Calculated properties

Ga2Al5P5As2 (Cm) was studied in DFT-LDA (remark: doubtful: it includes the strain energy of another functional's geometry), where its E_f equals -0.51 eV per atom.

Within PET-OMAD-S (machine-learned potential), hexagonal intermetallic Ag3CuIn3 (#194) is found to have an E_f of 0.02 eV per atom.

Within r2SCAN meta-GGA, HfNbIn (I4mm) is found to have an E_f of -0.09 eV per atom.

monoclinic Hf3PtS8 (hafnium platinum sulfide) (#10) was studied in MACE-MPA-0+D3(BJ) (machine-learned potential), where its E_f equals -1.33 eV per atom.

As measured, RbSb (P212121) has a formation enthalpy of -100 kJ/mol, or -0.5182 eV/atom (298.15 K, National Bureau of Standards selected value). Within SevenNet-0 (machine-learned potential), monoclinic RbSb (rubidium antimonide) (#14) is found to have an E_f of -0.45 eV per atom.

triclinic Zn4In4GaGe3 (zinc indium gallium germanide) (#1) was studied in SevenNet-l3i5 (machine-learned potential) (remark: doubtful: it relaxed to a cell whose proportions differ from the given one's by over 8%), where its E_f equals 0.07 eV per atom.

Within HSE06 hybrid DFT, cubic Sr2NaO6At (#225) is found to have an E_f of -1.67 eV per atom.

Ti2W2C3 (C2/m) was studied in DFT-LDA (remark: doubtful: it includes the strain energy of another functional's geometry), where its E_f equals -0.60 eV per atom.

Within DFT (PBEsol), monoclinic Ru4Y2BCP2 (#12) is found to have an E_f of -0.75 eV per atom.

Within DFT (PBEsol), orthorhombic intermetallic Ta3MoRh2Co2 (#42) is found to have an E_f of -0.25 eV per atom.

Within r2SCAN+D3(BJ)-ATM, monoclinic intermetallic CaAgGa4 (#12) is found to have an E_f of -0.27 eV per atom.

In experiments on PbO2 (P42/mnm), the formation enthalpy is -274.6 kJ/mol, or -0.9487 eV/atom (298 K). Within SevenNet-0 (machine-learned potential), orthorhombic lead dioxide (PbO2) (#62) is found to have an E_f of -0.82 eV per atom.